First-principles data

crystal & space group & case & functional & result & experimental value \\
\hline
GeSi$_{3}$C$_{3}$Sn & P3m1 & external pressure of 12 GPa & r2SCAN meta-GGA & unit cell dimension a 3.280 angstrom; unit-cell edge length c 11.22 angstrom; mass per unit volume 4.950 g/cm^3; average nearest-neighbour interatomic distance 1.947 angstrom; shortest C–neighbor distance in the first coordination shell 1.820 angstrom; longest C–neighbour distance in the first coordination sphere 2.178 angstrom & - \\
BePbF$_{4}$ & Pnma & - & rev-vdW-DF2 & E$_{f}$ -2.92 eV per atom & - \\
hcp Ta & P63/mmc & - & DFT-LDA & atomic volume 17.6 Å^3/atom & Ta (P-421m): volume = 18.44 Å³/atom (295 K, diffraction) \\
ScY$_{2}$Al$_{2}$N$_{5}$ & R3m & in the unit cell of ScIn$_{2}$Al$_{2}$N$_{5}$ & MS2 & calculated band-gap energy 2.45 eV & - \\
TiAl & Cmmm & - & revTPSS & atomic volume 15.9 Å^3/atom & - \\
ThCr2Si2-type BaZn$_{2}$P$_{2}$ & - & - & DFT (PBEsol) & atomic volume 20.6 Å^3/atom & volume = 21.37 Å³/atom (diffraction) \\
Hf$_{2}$TiVSi$_{4}$ & Pmm2 & - & DFT (PBE) & unit cell dimension a 3.629 angstrom; lattice constant b 7.639 angstrom; unit-cell edge length c 4.607 angstrom; mass per unit volume 7.387 g/cm^3; average nearest-neighbour interatomic distance 2.631 angstrom & - \\
copper diiodide (CuI$_{2}$) & P4/mmm & - & GFN1-xTB (tight binding) & second-order elastic constant C$_{44}$ -1.45 GPa & - \\